Computed values

## SnPbK2O3 (space group C2, no. 5), -1% biaxial strain in the (001) plane
DFT-PBEsol results
calculated band gap E_g: 1.2 eV

## zirconium disulfide (ZrS2) (space group P-3m1, no. 164), -1.5% biaxial strain in the (0001) plane
PBE+D3(BJ) results
ε_s: 38
experimental value: unstrained ZrS2 (P-3m1): static permittivity = 34.5 (in the basal plane, infrared reflectivity)

## ordered Hg0.5Zn0.5S (space group P3m1, no. 156), -1.6% biaxial strain in the (0001) plane
PBE0@PBE results
calculated lowest direct band-gap energy E_dir: 1.879 eV

## Sr2TiNbO6 (space group P4/mmm)
MACE-MPA-0 (machine-learned potential) results
bulk modulus B_0: 173 GPa

## alpha-molybdenum trichloride (space group C2/m, no. 12), -2.4% biaxial strain in the (001) plane
rVV10 results
maximum local spin moment: 1.190 μB
E(ε) − E(0): 7.875 meV atom⁻¹
mean in-plane stress (negative in compression): -2.418 GPa

## Y2MgGeO6 (space group P4/mmm, no. 123)
WC results
calculated lowest direct band-gap energy E_dir: 2.926 eV

## cubic calcium titanate, at 2.5 GPa
DFT-PBEsol results
atomic volume: 11 Å³ per atom
experimental value: CaTiO3 (Pnma) at ambient pressure: volume = 11.17 Å³/atom (298 K, diffraction)

## BaGeCO (space group P3m1, no. 156)
DFT-r2SCAN results
E_form: 0.2 eV/atom

## ordered Ta0.4Nb0.6N (space group R-3m, no. 166), at 20 GPa
DFT-r2SCAN results
near-Fermi-level density of states (DOS, window half-width ≈ 0.2 eV): 0.407 states/eV per atom

## SrTiO3 (space group Amm2)
GW (G0W0@PBE) results
calculated lowest direct band-gap energy E_dir: 4.025 eV
experimental value: SrTiO3 (perovskite, Pm-3m): smallest direct gap = 3.75 eV (ellipsometry)

## ordered Na0.5Li0.5BiHf2O6 (space group Pm, no. 6)
MACE-MPA-0 (machine-learned potential) results
atomic volume: 13 Å³ per atom

## YCo4B (space group P6/mmm), spins ferromagnetic
WC results
near-Fermi-level density of states (DOS, window half-width ≈ 0.4 eV): 1.138 states/eV per atom
DOS spin polarization near E_F: -52.54 %
maximum local spin moment: 1.484 μB
experimental value: YCo4B (P6/mmm): ordered moment = 0.6 μB (powder, for Co, neutron diffraction)